Formula; Symmetry; Case; Theory; Remark; Result; experimental value
Hf4O; R-3; neutral Hf vacancy (13-fold site), 30-atom cell, O-rich; SevenNet-0 (machine-learned potential); -; ΔEf 0.43 eV; -
HfSnS4; C2/c, #15; -; HSE06+D3; -; computed bandgap 1.72 eV; -
(1 0 0) trirutile NiSb2O6 surface; -; 7.0 Å film; GGA-PBEsol; -; valence band maximum below the vacuum level 6.72 eV; -
Mg5Sc6Al; Cmmm, #65; neutral missing scandium atom (V_Sc) (next to 1 Al, 7 Mg and 6 Sc), 36-atom cell, from the pure elements; r²SCAN; -; ΔEf 1.64 eV; -
PbRu2O6; P-31m, #162; neutral krypton in an interstitial position (Kr_i), 27-atom cell, from the pure elements; optB88-vdW; doubtful: it includes the strain energy of another functional's geometry; ΔEf 4.76 eV; -
Sr2YTaO6; P21/c; (010) surface, 8.8 Å film; HISS+SOC; -; computed Eg (direct) 5.521 eV; bulk Sr2YTaO6 (P21/c): band gap = 4.7 eV (powder, diffuse reflectance)
RuNi2Cu; P4/mmm, #123; -; MACE-MPA-0 (machine-learned potential); -; enthalpy of formation 0.08 eV/atom; -
(0 0 1) HgPb2Br4 surface; C2/m, #12; 14.4 Å film; r²SCAN+rVV10; -; γ_surf 0.22 J/m^2; -
GaAl5P3Sb3; Pmm2; neutral Ga-on-P antisite (site 2 of 2), 24-atom cell; DFT-LDA; doubtful; "total spin magnetic moment of the cell 0.342 Bohr magnetons; largest on-site spin moment 0.100 Bohr magnetons"; -
Sr2SeBr2; -; sulfur at the bromine position (S_Br) in a sheet, 1 in 14; GGA-PBEsol; -; "total spin magnetic moment of the cell 1 Bohr magnetons; largest on-site spin moment 0.607 Bohr magnetons"; -
Ga2SeS; P-6m2; Ge substituting for Ga (site 2 of 4), 1 in 24; HSE06+D3(BJ); -; "computed E_LUMO − E_HOMO 0.202 eV; largest on-site spin moment 0.169 Bohr magnetons"; -
(10-11) HfV6Sn6 surface; P6/mmm, #191; 8.3 Å film; r²SCAN; -; computed bandgap 0.00 eV; -
Ti4NiAgAl6; Imm2, #44; neutral nickel-on-aluminum antisite (Ni_Al) (site 4 of 6), 24-atom cell; GGA-PBEsol; -; density of states within about 0.4 eV of the Fermi energy 0.747 states/eV per atom; -
YTaAl; P4/nmm, #129; neutral missing aluminum atom (V_Al), 24-atom cell; OFR2; -; density of states within about 0.4 eV of the Fermi energy 0.943 states/eV per atom; -
SrMgSe2; R-3m; Lu substituting for Sr, 1 in 7; r²SCAN; -; "cell parameter a 4.119 Å; unit cell dimension c 20.24 Å; average nearest-neighbor distance at the 6-coordinate dopant site 2.881 Å; change in average atomic volume -2.334 %"; -
cubic BaSnO3; Pm-3m, #221; tungsten at the tin position (W_Sn), 1 in 8; HSE; doubtful: it includes the strain energy of another functional's geometry; substitutional energy 0.66 eV; -